DFT results

CTi3 [Immm] by DFT-r2SCAN → E_f -0.48 eV per atom
Ca2GaIrO6 [P21/c] by DFT-r2SCAN → cell volume per atom 11.2 A^3/atom
O13V6 [Cm] by r2SCAN+U → G 72 GPa, Young's modulus (Y) 190 GPa
YFe4Al [F-43m] by r2SCAN, quasi-harmonic to first order → α_V/3 at 300 K (r2SCAN) 11.53 10⁻⁶/K, r²SCAN mean coefficient of linear thermal expansion (CLTE) between 300 and 1000 K 11.9 10⁻⁶/K, Grüneisen γ (300 K, r²SCAN) 1.26, (∂P/∂T)_V at 300 K (r2SCAN) 3.35 MPa/K
(11-20) HgO2Zn surface [R-3m] by DFT-r2SCAN → surface energy per unit area 0.53 J/m²
BiO3Y [R3c] by r2SCANh → calculated band gap E_g 4.31 eV; vs experiment: BiO3Y (defective fluorite-type cubic, Fm-3m): smallest direct gap 3.6 eV (film, spectroscopic ellipsometry and optical transmission)
(10-11) GeO3Pb surface [R-3] by DFT-r2SCAN → surface energy per unit area 0.31 J/m²
CuNOSn [Pmc21] by DFT-HSE06 → magnetic moment 0.00 μ_B/atom
AlInN2 [Pna21] by the Bethe-Salpeter equation for an X-ray absorption spectrum (on r2SCAN's bands) (remark: at one of N's 2 sites) → N K-edge XANES first-peak cross section (BSE) 1.85 Mb
B20 MnSi by DFT-r2SCAN → cell volume per atom 11.8 A^3/atom; vs experiment: volume 11.82 Å³/atom (diffraction)
Al2BrGaGe3Na4O12 [Cc] by DFT-HSE06 → calculated min. direct gap 5.27 eV
GdMgSn [I4/mmm] by DFT-r2SCAN → E_f -0.65 eV per atom
Ca2FeO6Ta [P21/m] by DFT-r2SCAN → bulk modulus B_0 172 GPa
AsKMg [P4/nmm] by r2SCAN+rVV10 → cell volume per atom 26.3 A^3/atom
N2Sr3 [Ia-3] by r2SCAN+rVV10 → bulk modulus B_0 56 GPa
(11-26) Ba3O9W2 surface [R-3c] by DFT-r2SCAN → surface energy per unit area 0.60 J/m²